Calculated properties

[DFT-PBEsol] monoclinic TaNb₃P₄ (space group #5), +2.25% uniaxial strain along [100]: average volume per atom = 15.7 Å3/atom
[DFT (LDA)] tetragonal ScNO₄ (space group #141): average volume per atom = 9.1 Å3/atom
[DFT (LDA)] CdI2-type MgI₂ (space group #164), +2% biaxial strain in the (0001) plane: average volume per atom = 32.2 Å3/atom [measured: unstrained MgI2 (P-3m1): volume 34.18 Å³/atom (150 K, diffraction)]
[DFT-PBE] tetragonal CsRb (space group #123), +1% biaxial strain in the (100) plane: average volume per atom = 105.0 Å3/atom
[PET-OMat-S (machine-learned potential)] pyrite-type CdSe₂, -1% biaxial strain in the (001) plane: average volume per atom = 25.6 Å3/atom
[revTPSS] CuAu-type InGaAs₂, at 6 GPa: average volume per atom = 23.6 Å3/atom
[DFT-PBEsol] BaCd2P2 (space group P-3m1): average volume per atom = 25.0 Å3/atom
[MACE-MPA-0+D3(BJ) (machine-learned potential)] monoclinic GaAlN₂ (space group #6): average volume per atom = 10.9 Å3/atom
[DFT-PBEsol] rock salt GeSe (space group #225): average volume per atom = 21.5 Å3/atom [measured: GeSe (Pnma): volume 22.91 Å³/atom (diffraction)]
[DFT-PBEsol] CsCl-type TiRh: average volume per atom = 14.5 Å3/atom [measured: TiRh (P4/mmm): volume 14.60 Å³/atom (diffraction)]
[DFT-PBEsol] CdPtH6 (space group R-3), at 6 GPa: average volume per atom = 7.9 Å3/atom
[PET-OMat-S (machine-learned potential)] monoclinic MoTa₂VO₈ (space group #8): average volume per atom = 13.9 Å3/atom
[PET-OMat-S (machine-learned potential)] LaYGa2O6 (space group R32), +2% uniaxial strain along [0001]: average volume per atom = 11.9 Å3/atom
[MACE-MPA-0 (machine-learned potential)] NiPt3Pd2Au2 (space group Fmm2), +0.75% biaxial strain in the (010) plane: average volume per atom = 15.9 Å3/atom
[rev-vdW-DF2] trigonal Si₃CSn₂ (space group #156), +4.5% biaxial strain in the (0001) plane: average volume per atom = 22.7 Å3/atom
[optB88-vdW] trigonal TaVMo (space group #156): average volume per atom = 15.8 Å3/atom
[PBE+U] rhombohedral RbNiSbO₄ (space group #148): average volume per atom = 17.7 Å3/atom
[DFT-PBE] Cd3AlGaSnO8 (space group Cm), +2% biaxial strain in the (010) plane: average volume per atom = 13.3 Å3/atom
[PBE+D3(BJ)] FeNbAs2Cl2 (space group P-6m2), spins ferromagnetic: average volume per atom = 17.9 Å3/atom
[revPBE] VW (space group Cmmm): average volume per atom = 15.0 Å3/atom
[PET-MAD-S 1.6 (machine-learned potential)] hexagonal MgZnSe₂ (space group #186), +2.4% biaxial strain in the (0001) plane: average volume per atom = 25.3 Å3/atom
[DFT-PBE] orthorhombic Tm₂Ni₃B₂C₄ (space group #65): average volume per atom = 9.6 Å3/atom
[SevenNet-l3i5 (machine-learned potential)] B2 TiRu (space group #221), -1.6% biaxial strain in the (110) plane: average volume per atom = 14.5 Å3/atom [measured: unstrained TiRu (Pm-3m): volume 14.47 Å³/atom (diffraction)]
[SevenNet-l3i5 (machine-learned potential)] rhombohedral FeCoC₂O₆ (space group #148), -0.8% biaxial strain in the (0001) plane: average volume per atom = 9.9 Å3/atom
[DFT-PBE] monoclinic Nb₂Ni₂GeSi₃ (space group #6): average volume per atom = 14.5 Å3/atom
[MACE-MPA-0 (machine-learned potential)] orthorhombic WNb₂CN₂ (space group #71): average volume per atom = 10.8 Å3/atom
[SevenNet-l3i5 (machine-learned potential)] tetragonal Ca₂ZrPbO₆ (space group #123): average volume per atom = 14.8 Å3/atom
[DFT-PBE] monoclinic In₃PAsSb (space group #8), -3.6% biaxial strain in the (001) plane: average volume per atom = 29.4 Å3/atom
[DFT-PBEsol] orthorhombic TiPd (space group #51), at 9 GPa: average volume per atom = 14.4 Å3/atom [measured: TiPd (Pm-3m) at ambient pressure: volume 16.08 Å³/atom (diffraction)]
[DFT-PBEsol] B3 AlAs, -1.5% uniaxial strain along [111]: average volume per atom = 22.7 Å3/atom [measured: unstrained AlAs (F-43m): volume 22.67 Å³/atom (diffraction)]
[SevenNet-0 (machine-learned potential)] rutile VO2 (space group P42/mnm), -1.6% biaxial strain in the (100) plane: average volume per atom = 10.3 Å3/atom [measured: unstrained VO2 (P42/mnm): volume 9.77 Å³/atom (diffraction)]
[GFN1-xTB (tight binding)] hexagonal W₃MoSe₈ (space group #187), +0.5% biaxial strain in the (0001) plane: average volume per atom = 19.2 Å3/atom